{"formula": "SnPt3S3Se5", "sg": "Pm", "case": "neutral S vacancy (next to 1 Pt and 2 Sn), 24-atom cell, from the pure elements", "xc": "rev-vdW-DF2", "remark": "doubtful: it includes the strain energy of another functional's geometry", "formation energy [eV]": 1.85}
{"formula": "orthorhombic ordered MoS1.5Te0.5", "sg": "Pmc2_1, No. 26", "case": "2D sheet, 3 layers thick", "xc": "r²SCAN+rVV10", "avg. NN distance r_NN [Å]": 2.452, "thickness t measured between outermost atomic centres [Å]": 16.70, "average spacing between neighboring layers [Å]": 6.609}
{"formula": "tetragonal Ru2YLaSi2", "sg": "P4mm, No. 99", "case": "strontium incorporated on the lanthanum sublattice (Sr_La), x_Sr = 25%", "xc": "vdW-DF-cx", "D(E) averaged from about 0.4 eV below to about 0.4 eV above E_F [states/eV per atom]": 0.640}
{"formula": "tetragonal NiAg2Ba2O2Se2", "sg": "I4/mmm, No. 139", "case": "antimony incorporated on the selenium sublattice (Sb_Se), sublattice concentration 1/8", "xc": "r²SCAN+rVV10", "remark": "doubtful: the cells may be in different spin or electronic states, so their differences needn't come from the stated change", "net spin magnetic moment per cell [μB]": 6.064}
{"formula": "tetragonal IrTi3O", "sg": "I4/mcm, No. 140", "case": "iron incorporated on the iridium sublattice (Fe_Ir), sublattice concentration 1/8", "xc": "PBEsol", "D(E) averaged from about 0.4 eV below to about 0.4 eV above E_F [states/eV per atom]": 0.767}
{"formula": "rhombohedral ZnGaInO4", "sg": "R3m, No. 160", "case": "rhodium incorporated on the gallium sublattice (Rh_Ga), sublattice concentration 1/4", "xc": "r²SCAN+D3(BJ)", "theoretical largest gap near E_F [eV]": 0.732, "theoretical E_LUMO − E_HOMO [eV]": 0.732, "measured": "undoped ZnGaInO4 (R-3m): band gap = 3.27 eV (powder, optical gap)"}
{"formula": "L12 Pt3Fe", "case": "scandium incorporated on the iron sublattice (Sc_Fe), sublattice concentration 1/8", "xc": "r2SCAN", "remark": "not the ground state", "D(E) averaged from about 0.4 eV below to about 0.4 eV above E_F [states/eV per atom]": 0.719, "degree of spin polarisation around E_F [%]": -23.60, "net spin magnetic moment per cell [μB]": 34.45, "max. atomic spin moment m_s [μB]": 3.625}
{"formula": "tetragonal Au2Sc2Mg(100) surface", "sg": "P4/mbm, No. 127", "case": "film thickness 11.5 Å", "xc": "HSE06", "remark": "doubtful: the cells may differ in a second way, such as a distortion that only some of them made, so their differences needn't come from the stated change", "D(E) averaged from about 0.2 eV below to about 0.2 eV above E_F [states/eV per atom]": 0.535}
{"formula": "PbSn2ZnSe4", "sg": "P2/m", "xc": "PET-OMat-S (machine-learned potential)", "average volume per atom [Å^3/atom]": 26.4}
{"formula": "MgCd2S2Te", "sg": "P3m1", "case": "(11-20) surface, 8.5 Å film", "xc": "HISS+SOC", "remark": "doubtful: it includes the strain energy of another functional's geometry", "E_surf [J/m^2]": 0.33}
{"formula": "tetragonal Au4Nb(110) surface", "sg": "I4/m, No. 87", "case": "film thickness 13.5 Å", "xc": "MS-PBEl", "vacuum work function [eV]": 5.08}
{"formula": "orthorhombic HfSbTe(100) surface", "sg": "Immm, No. 71", "case": "film thickness 9.6 Å", "xc": "r2SCAN", "D(E) averaged from about 0.2 eV below to about 0.2 eV above E_F [states/eV per atom]": 0.250}